Simulation summary

r²SCAN+U predicts that tetragonal KCoO$_{2}$ (P4/nmm) (remark: without LO-TO splitting) has a top zone-centre optical mode of 779 cm-1.
r²SCAN+U gives epsilon-FeO(OH) (Pmn21) (remark: without LO-TO splitting) a top zone-centre optical mode of 3057 cm-1. In experiments on FeO(OH) (Pnma), the highest zone-centre phonon is 3130 cm⁻¹ (powder, infrared).
r²SCAN+U gives orthorhombic manganese sulfate (MnSO$_{4}$) (Pmn2$_{1}$) (remark: without LO-TO splitting) a top zone-centre optical mode of 1181 cm-1.
r²SCAN+rVV10 predicts that tetragonal Cs$_{2}$HgPdCl$_{6}$ (I4/mmm) (remark: without LO-TO splitting) has a top zone-centre optical mode of 337 cm-1.
DFT-r2SCAN predicts that cubic Cs$_{2}$KIrO$_{6}$ (Fm-3m) (remark: without LO-TO splitting) has a top zone-centre optical mode of 790 cm-1.
DFT-r2SCAN predicts that monoclinic Lu(CH$_{3}$ON)$_{2}$(HCO$_{2}$)$_{3}$ (C2) (remark: without LO-TO splitting) has a top zone-centre optical mode of 3543 cm-1.
r²SCAN+U gives tetragonal CaMg$_{30}$VO$_{32}$ (P4/mmm) (remark: without LO-TO splitting) a top zone-centre optical mode of 654 cm-1.
DFT-r2SCAN gives orthorhombic Si$_{2}$(CN$_{2}$)N$_{2}$ (Aea2) (remark: has imaginary modes; without LO-TO splitting) a top zone-centre optical mode of 2334 cm-1.